Calculated properties

Calculations on alpha-iron (-2.4% uniaxial strain parallel to [111]) with PET-OMat-S (machine-learned potential) yield a cell volume per atom of 11.2 Å³ per atom. Experimentally, unstrained Fe (Im-3m) has a volume of 11.64 Å³/atom (10 K, diffraction).

Calculations on Ni4TiSi3 (Cmm2) with DFT (r2SCAN) yield a Debye temperature (elastic) of 447.7 K.